Calculated properties

In experiments on undoped MgTiO3 (R-3), the band gap is 3.7 eV (298 K). Calculations on a Pb dopant on a Ti site in lithium niobate-type MgTiO₃ (on 1 of 8 sublattice sites) with vdW-DF3-opt2 yield a computed max. energy gap near E_F of 2.589 eV and a computed occupied-unoccupied gap of 2.589 eV. With HISS, we obtain for neutral Li in an interstitial position in double perovskite NaLa₂IrO₆ (cell size N_atoms = 40) a computed max. energy gap near E_F of 1.302 eV, a computed occupied-unoccupied gap of 1.262 eV, a cell spin magnetic moment of 7 μ_B and a maximum spin magnetic moment on a single atom of 1.129 μ_B. In experiments on undoped Sr2SnO4 (Cmce), the optical gap is 4.6 eV (roughly, at an unstated temperature, by optical absorption). Calculations on Ga substituting for Sn in Sr2SnO4 in P42/ncm (1 in 4) with r²SCAN+rVV10 yield a computed max. energy gap near E_F of 3.666 eV and a computed occupied-unoccupied gap of 0.000 eV. With HSE06 hybrid DFT, we obtain for a Hg dopant on an Ag site in NaAgC₂N₂ in R3̄m (on 1 of 4 sublattice sites) (remark: doubtful: the k-mesh, or the interpolation on it, may be too coarse) a computed max. energy gap near E_F of 2.919 eV, a cell spin magnetic moment of 0.000 μ_B and a maximum spin magnetic moment on a single atom of 0.000 μ_B. Calculations on Sn₅PbSiO₈ in Imm2 (dopants far apart) with DFT (PBEsol) yield a computed max. energy gap near E_F of 1.266 eV and a computed occupied-unoccupied gap of 1.266 eV. When undoped CdSiP2 (chalcopyrite, I-42d) is measured, the band gap is 2.2 eV (298 K). With HSE06 hybrid DFT, we obtain for a Na dopant on a Cd site in chalcopyrite CdSiP₂ (on 1 of 8 sublattice sites) a computed max. energy gap near E_F of 1.678 eV, a computed occupied-unoccupied gap of 0.000 eV, a cell spin magnetic moment of 1 μ_B and a maximum spin magnetic moment on a single atom of 0.121 μ_B. In experiments on undoped Ru2Ge3 (high-temperature, P-4c2), the band gap is 0.34 eV (thermal gap). Calculations on a Mo dopant on a Ge site (5-fold site) in Ru₂Ge₃ in P4̄c2 (8.33% Mo doping) with M06-2X yield a computed max. energy gap near E_F of 2.207 eV, a computed occupied-unoccupied gap of 2.207 eV, a cell spin magnetic moment of 2 μ_B and a maximum spin magnetic moment on a single atom of 1.546 μ_B. With HSE06 hybrid DFT, we obtain for a Lu dopant on a La site in LiLa₂FeO₆ in R3̄ (on 1 of 8 sublattice sites) (remark: not the ground state) a computed max. energy gap near E_F of 2.677 eV, a computed occupied-unoccupied gap of 2.677 eV, a cell spin magnetic moment of 12 μ_B and a maximum spin magnetic moment on a single atom of 2.707 μ_B. When CuGaSe2 (I-42d) is measured, the band gap is 1.68 eV (bulk). Calculations on chalcopyrite CuGaSe₂ with HISS yield a computed max. energy gap near E_F of 1.962 eV and a computed occupied-unoccupied gap of 1.962 eV. As measured, CdS (F-43m) has a band gap of 2.5 eV (cubic, 298 K). Calculations on zinc-blende CdS with B1WC yield a computed max. energy gap near E_F of 1.981 eV and a computed occupied-unoccupied gap of 1.981 eV. Calculations on a Se dopant on an O site (5-fold site) in Mg₆ZrO₈ in Fm3̄m (on 1 of 32 sublattice sites) with HSE06 hybrid DFT yield a computed max. energy gap near E_F of 4.570 eV and a computed occupied-unoccupied gap of 4.570 eV. With DFT-LDA, we obtain for a Si dopant on an Al site (site 1 of 3) in GaAl₃PSb₃ in Pm (on 1 of 12 sublattice sites) a computed max. energy gap near E_F of 0.216 eV and a computed occupied-unoccupied gap of 0.000 eV. As measured, undoped ZnS (2H, P63mc) has a band gap of 3.91 eV (2 K, gap at Gamma). Calculations on a Sb dopant on a Zn site in hexagonal ZnS (12.5% Sb doping) with DFT-LDA yield a computed max. energy gap near E_F of 0.709 eV and a computed occupied-unoccupied gap of 0.000 eV. With rVV10, we obtain for a Pb dopant on a Tl site in TlHCl₂ in P2₁/m (on 1 of 8 sublattice sites) a computed max. energy gap near E_F of 2.229 eV and a computed occupied-unoccupied gap of 0.000 eV. Calculations on an Au dopant on a Nb site in Ba₃SrNb₂O₉ in P3̄m1 (on 1 of 4 sublattice sites) with HSE06 hybrid DFT yield a computed max. energy gap near E_F of 3.594 eV and a computed occupied-unoccupied gap of 3.594 eV. With PBE0-1/3, we obtain for H₄MnPO₅F in P1̄ a computed max. energy gap near E_F of 6.870 eV, a computed occupied-unoccupied gap of 6.870 eV and a maximum spin magnetic moment on a single atom of 4.648 μ_B. Calculations on a neutral vacancy on the Li sublattice in Rb₂LiLuCl₆ in Fm3̄m (cell size N_atoms = 40) with DFT (PBEsol) (remark: doubtful: the moment doesn't fit the electron count, so bands are partly filled on this k-mesh) yield a computed max. energy gap near E_F of 5.243 eV and a computed occupied-unoccupied gap of 0.000 eV. Calculations on an I dopant on a Br site (4-fold site) in RbBr₂Cl in P1̄ (on 1 of 12 sublattice sites) with LC-ωPBE (remark: doubtful: the step to a band edge, which was taken from another method's bands, may not hold here) yield a computed max. energy gap near E_F of 8.183 eV and a computed occupied-unoccupied gap of 8.183 eV. When undoped BaTiO3 (tetragonal, P4mm) is measured, the band gap is 3.2 eV. With HSE06 hybrid DFT, we obtain for a Te dopant on a Ti site in orthorhombic BaTiO₃ (on 1 of 6 sublattice sites) a computed max. energy gap near E_F of 3.183 eV and a computed occupied-unoccupied gap of 3.183 eV. With PBE0, we obtain for a Sb dopant on a Mn site in MnIn₂GeO₆ in R3 (on 1 of 4 sublattice sites) (remark: doubtful: the moment doesn't fit the electron count, so bands are partly filled on this k-mesh) a computed max. energy gap near E_F of 2.172 eV, a computed occupied-unoccupied gap of 0.000 eV, a cell spin magnetic moment of 15 μ_B and a maximum spin magnetic moment on a single atom of 4.344 μ_B. Experimentally, undoped Mg2SiO4 (forsterite, Pnma) has a band gap of 8.4 eV (single crystal). Calculations on a Pt dopant on a Mg site (site 2 of 2) in Mg₂SiO₄ in P3̄m1 (12.5% Pt doping) with HSEsol yield a computed max. energy gap near E_F of 2.793 eV, a computed occupied-unoccupied gap of 2.793 eV, a cell spin magnetic moment of 2 μ_B and a maximum spin magnetic moment on a single atom of 1.332 μ_B. With HSE06+D3(BJ), we obtain for Sn4GeSe10 in P-3m1 a computed max. energy gap near E_F of 0.659 eV and a computed occupied-unoccupied gap of 0.659 eV. Experiment gives GaTe0.5Se0.5 (alloy, monoclinic, C2/m) a band gap of 1.8 eV (nanostructure, photoluminescence). Calculations on a neutral vacancy on the Te sublattice in Ga₂TeSe in P6̄m2 (cell size N_atoms = 32) with r²SCAN+D4 yield a computed max. energy gap near E_F of 0.258 eV and a computed occupied-unoccupied gap of 0.258 eV. With HSE12, we obtain for Br substituting for I in a sheet of AcPtI (5.56% Br) (remark: doubtful: the step to a band edge, which was taken from another method's bands, may not hold here) a computed max. energy gap near E_F of 1.126 eV and a computed occupied-unoccupied gap of 1.126 eV.